Computed values

RhCoAs in P-62m by PBEsol -> electronic DOS in a window of about ±0.2 eV centered on the Fermi energy 1.210 states/eV per atom, DOS spin polarization near EF -86.49 %, largest single-site spin moment (m_max) 1.097 μ_B
NbCrS4 in Cmmm, under biaxial strain of -1.5% in the (001) plane by LDA -> magnetic moment 0.4 μB/atom
ordered Mg0.5Zn0.5O in I41/amd by rigid-ion Morse (force field) -> mean atomic volume 9 Å³/atom
NbTaNa2O6 in Fm-3m, uniaxially strained by +2% along [110] by PBEsol -> strain energy 3.462 meV per atom, uniaxial stress σ (positive in tension) 4.731 GPa
WSi2 in Fm-3m by PBE -> mean atomic volume 17 Å³/atom [experimental value: WSi2 (I4/mmm): volume 13.48 Å³/atom (diffraction)]
In2ZnSe4 in Aem2 by PBEsol -> electron effective mass 0.09 m0
Sc3AlN4 in P-43m, +1.5% uniaxial strain along [110], other dimensions held by SevenNet-0+D3(BJ) (machine-learned potential) -> lowest zone-center optical phonon frequency (negative if imaginary) 212.5 1/cm
ordered Ge0.5Si0.5O2 in P21, with the lattice vectors of SnSiO4 by r²SCAN0 -> theoretical Eg^dir 7.308 eV